Simulation summary

We ran PET-OMat-S (machine-learned potential) on tetragonal FeCoNi (I4mm) and found that its atomic volume is 11.1 Å^3/atom.
When hunchunite (Au2Pb) (-2% biaxial strain in the (001) plane) is calculated with DFT (r2SCAN), the atomic volume is 21.5 Å^3/atom. When unstrained Au2Pb (Fd-3m) is measured, the volume is 20.75 Å³/atom (diffraction).
We ran DFT (PBE) on trigonal LiAlO2 (P3m1) and found that its atomic volume is 10.3 Å^3/atom. Measurements on LiAlO2 (P41212) find a volume of 10.52 Å³/atom (diffraction).
When tetragonal Ca2ScNbO6 (P4/mmm) is calculated with DFT (PBEsol), the atomic volume is 12.7 Å^3/atom.
We ran GFN1-xTB (tight binding) on trigonal SnSi2Ge3 (P3m1) (+3% biaxial strain in the (0001) plane) and found that its atomic volume is 25.6 Å^3/atom.
When wurtzite CdTe (P63mc) is calculated with r2SCAN+D3(BJ), the atomic volume is 34.4 Å^3/atom. In the lab, CdTe (F-43m) shows a volume of 34.01 Å³/atom (diffraction).
We ran CHGNet 0.3.0 (machine-learned potential) on hexagonal W2CrN3 (P-6m2) (at 4 GPa) and found that its atomic volume is 9.5 Å^3/atom.
We ran revPBE on face-centered cubic Li and found that its atomic volume is 21.1 Å^3/atom. In the lab, it shows a volume of 21.35 Å³/atom (diffraction).
We ran PET-OMAD-S (machine-learned potential) on SnGe4Te5 (Cm) (+1.2% uniaxial strain along [100]) and found that its atomic volume is 27.2 Å^3/atom.
We ran DFT (PBE) on rhombohedral CaAl2ZrO6 (R32) and found that its atomic volume is 10.1 Å^3/atom.
We ran DFT (PBEsol) on monoclinic ordered NiGe0.25Si0.75 (Pm) and found that its atomic volume is 12.1 Å^3/atom.
We ran MACE-MPA-0 (machine-learned potential) on rhombohedral InBSb2 (R3m) and found that its atomic volume is 26.2 Å^3/atom.